Li2ScInO4 [I-4m2, No. 119] | DFT-HSE06 | calculated Eg (direct) 5.047 eV
TiO2, (100) film, about 9 Å thick | RPBE | calculated Eg (direct) 2.339 eV
magnesium aluminium hydride [P-3m1, No. 164] | DFT (LDA) | calculated Eg (direct) 4.425 eV
ordered MoSe0.5Te1.5 [P2_1/m, No. 11], atomically thin sheet, 1L | r2SCAN+rVV10 | calculated Eg (direct) 1.257 eV
barium carbonate(001) surface [Pnma, No. 62], t_film = 17.7 Å | HSE06@PBE | calculated Eg (direct) 4.943 eV
In3AsSb2(010) surface [Imm2, No. 44], t_film = 13.8 Å | PBE0+D3(BJ) | calculated Eg (direct) 1.381 eV
RbBa2PCl2 [P-6m2], (11-20) surface, 6.7 Å film | DFT-PBEsol | calculated Eg (direct) 0.486 eV
zinc-blende aluminum monophosphide(110) surface [F-43m, No. 216], t_film = 15.5 Å | DFT-PBE | calculated Eg (direct) 1.672 eV [expt.: bulk AlP (zincblende, F-43m): smallest direct gap 3.62 eV (300 K, excitonic gap, photoluminescence)]
Sn2ZnO3 [P21/m], sheet, 1 layer | PBE+D3 | calculated Eg (direct) 2.414 eV
tetragonal strontium titanium trioxide(100) surface [I4/mcm, No. 140], t_film = 5.5 Å | DFT-HSE06 | calculated Eg (direct) 4.799 eV [expt.: bulk SrTiO3 (perovskite, I4/mcm): band gap 3.26 eV (single crystal, 3 K, optical absorption)]
bismuth antimonide(11-20) surface [R3m, No. 160], t_film = 9.0 Å | DFT-PBE | calculated Eg (direct) 0.381 eV
delafossite CuInO2 [R-3m], (11-20) surface, 9.9 Å film | r2SCANh | calculated Eg (direct) 1.221 eV
ordered Mg0.5Zn0.5O(010) surface [Cm, No. 8], t_film = 6.5 Å | PBE0@PBE | calculated Eg (direct) 4.645 eV [expt.: Mg0.5Zn0.5O (alloy, P63mc): band gap 4.5 eV (film)]
beta-Ge3N4 [P63/m], (0001) surface, 4.6 Å film | DFT (LDA) | calculated Eg (direct) 0.459 eV
CdTeMoO6 [P-42_1m, No. 113], atomically thin sheet, 1L | PBE0@PBE | calculated Eg (direct) 5.475 eV [expt.: bulk CdTeMoO6 (tetragonal, P-421m): band gap 3.59 eV]
zirconium(IV) oxide(100) surface [P4_2/nmc, No. 137], t_film = 9.1 Å | DFT (LDA) | calculated Eg (direct) 3.029 eV [expt.: ZrO2 (tetragonal, P42/nmc): smallest direct gap 5.87 eV (film, nanostructure, 5 nm layers in Al2O3 nanolaminate, Al2O3 absorption subtracted, optical transmission and reflection)]